DFT results

Calculations on ordered Nb0.5Ta0.5SSe (space group C2/m) with rev-vdW-DF2 yield a calculated band gap of 0.00 eV. With mBEEF, we obtain for Al5CoPt4 (space group P4/mmm) a net moment of 0.09 μB per atom. With HSE, we obtain for CsPo (space group Pbam) a calculated band gap of 1.34 eV. With MACE-MPA-0 (machine-learned potential), we obtain for ordered In0.625Ga0.375Bi (space group C2/m) a shear modulus (Hill average) of 10.40 GPa, a Young's modulus (Hill average) of 28.95 GPa, a Poisson's ratio (Hill average) of 0.392, a longitudinal speed of sound in a polycrystal of 2.600 km/s, a transverse speed of sound in a polycrystal of 1.097 km/s and an elastic Debye temperature of 119.5 K. Calculations on C3H6O (space group P21/c) with r2SCAN+D3(BJ) yield a volume of 8.2 Å³ per atom. In the lab, it shows a volume of 8.91 Å³/atom (100 K, diffraction). With SG4, we obtain for ordered MgBe2Se1.5Te1.5 (space group P3m1) a bulk modulus of 56 GPa. Calculations on MnSe2Te4W2 (space group P3m1) with rVV10 (remark: not the ground state) yield an energy of formation of -0.06 eV per atom. With MACE-MPA-0 (machine-learned potential), we obtain for CePt2Zn3 (space group P6/mmm) ((0001) plane strained biaxially by -3%) a volume of 17.2 Å³ per atom. With r²SCAN, we obtain for B20 cobalt monogermanide ((111) plane strained biaxially by +0.75%) a lattice constant a of 4.594 Å, a density of 9.015 g/cm³, a mean distance to the nearest neighbour of 2.358 Å, a shortest distance from Co to its first shell of neighbours of 2.344 Å, a longest distance from Co to its first shell of neighbours of 2.837 Å and a strain normal to the (111) plane of -0.513 %. Experiment gives unstrained CoGe (Ni3Sn4 type, C2/m) a density of 8.24 g/cm³ (pycnometric). Experiment gives unstrained CoGe (cubic B20 (FeSi type), P213) a = 4.637 Å (powder, earlier published value). Calculations on GeRh4Sc2Zn (space group R-3m) with HSE yield a calculated band gap of 0.00 eV. With rev-vdW-DF2, we obtain for S9Sb2Si3 (space group P63/m) a volume of 25.6 Å³ per atom. With DFT-LDA, we obtain for ordered Sn2SiTe0.5Se0.5 (space group P-6m2) a density of states within about 0.2 eV of the Fermi level of 0.399 states/eV per atom. Calculations on NbRhCoCu (space group F-43m) with GGA-PBEsol yield a calculated band gap of 0.00 eV. With vdW-DF-cx, we obtain for Zn3SnSe2Te2 (space group R3m) a calculated band gap of 0.00 eV. With r2SCAN+D3(BJ), we obtain for C10H10Cl2HgN6O2 (space group P-1) (at a pressure of 6 GPa) a longest distance from H to its first shell of neighbours of 1.080 Å and a change in volume of -18.06 %. Calculations on 1T-niobium(IV) telluride (space group P-3m1) with optB88-vdW (remark: doubtful: it includes the strain energy of another functional's geometry) yield an energy relative to the C2/m structure of 36.33 meV/atom. With r²SCAN, we obtain for TiNbMo5 (space group Fmm2) (-0.5% uniaxial strain along [010]) a longest distance from Ti to its first shell of neighbours of 3.292 Å and a mean transverse strain of 0.167 %. With HSE12s, we obtain for Fe2MnSi3 (space group Cmmm) a net moment of 1.22 μB per atom. Calculations on ordered Ba0.5Sr0.5ZrO3 (space group Imm2) (ε_[100] = -2%, uniaxial) with AM05 yield a calculated smallest direct gap of 3.523 eV. With GGA-PBEsol, we obtain for ErKS2 (space group P63/mmc) an energy of formation of -1.83 eV per atom. With HSE06+D3(BJ), we obtain for C20H16Cl4Cu4P4 (space group P-1) a bulk modulus of 12 GPa. Calculations on ordered YGa0.5Al0.5N2 (space group C2/m) (ε_[010] = -0.5%, uniaxial) with r²SCAN yield a hole mass (harmonic mean over directions) of 0.562 m_e, an energy relative to the unstrained cell of 0.176 meV/atom and a uniaxial stress, positive in tension of -0.745 GPa. With DFT-LDA, we obtain for Tl2Se (space group P-3m1) (remark: doubtful: it relaxed to a cell whose proportions differ from the given one's by over 8%) an elastic constant C44 of 23.61 GPa, a Poisson's ratio (Hill average) of 0.314, a longitudinal speed of sound in a polycrystal of 2.189 km/s, a transverse speed of sound in a polycrystal of 1.140 km/s and an elastic Debye temperature of 122.9 K. With GGA-PBEsol, we obtain for As5Ga6P (space group C2) (remark: without LO-TO splitting) a top optical phonon of 346 cm⁻¹.